[vdW-DF3-opt1] RbNa2P [Fm-3m, #225]: V/N = 24.2 Å³ per atom
[HSE06] SnGeS4 [I-4], +4.5% biaxial strain in the (100) plane: V/N = 29.0 Å³ per atom
[HSE06] B19 WIr, (001) plane strained biaxially by +0.8%: V/N = 14.9 Å³ per atom; vs expt.: unstrained WIr (Pmma): volume = 14.78 Å³/atom (diffraction)
[OFR2] NiCuAl2 [R3m, #160]: V/N = 12.6 Å³ per atom
[r2SCAN] Ti3Zn2Ga [P4/mmm, #123], (001) plane strained biaxially by -0.75%: V/N = 15.2 Å³ per atom
[PET-OMat-S (machine-learned potential)] chalcostibite copper antimony disulfide, ε_[001] = +0.5%, uniaxial: V/N = 21.3 Å³ per atom; vs expt.: unstrained CuSbS2 (Pnma): volume = 20.69 Å³/atom (diffraction)
[MACE-MPA-0 (machine-learned potential)] CsY2TlS4 [P-6m2]: V/N = 28.1 Å³ per atom
[SevenNet-l3i5 (machine-learned potential)] MgSn2O3 [Pmm2, #25]: V/N = 19.2 Å³ per atom
[HSE06] Ba2Zn4AlGaGe2 [Amm2, #38]: V/N = 22.2 Å³ per atom
[MACE-MPA-0 (machine-learned potential)] Rb4TlBr5 [I4, #79]: V/N = 42.1 Å³ per atom
[r2SCAN] In2Al2N3Sb [Cm, #8]: V/N = 17.2 Å³ per atom
[PET-OMat-S (machine-learned potential)] PtIr2Cu [P4/mmm, #123]: V/N = 14.2 Å³ per atom
[PBEsol] La2Pd2PAsO2 [P4mm, #99]: V/N = 17.7 Å³ per atom
[PBEsol] Cd5SSe3Te [R3m, #160]: V/N = 28.5 Å³ per atom
[HSE06] Ag4Cd2InGa [Cmmm, #65]: V/N = 19.0 Å³ per atom
[PET-MAD-S 1.6 (machine-learned potential)] CuZr2 [C2/m, #12], 5 GPa: V/N = 18.5 Å³ per atom; vs expt.: CuZr2 (I4/mmm) at ambient pressure: volume = 19.33 Å³/atom (diffraction)